CuC3N3H4Br (P-1): theory against experiment

### Volume
| source | value | notes |
|---|---|---|
| r2SCAN+rVV10 | 11.73 Å³/atom | calculated |
| r2SCAN+D4 | 11.88 Å³/atom | calculated |
| measured | 12.20 Å³/atom | 203 K, diffraction |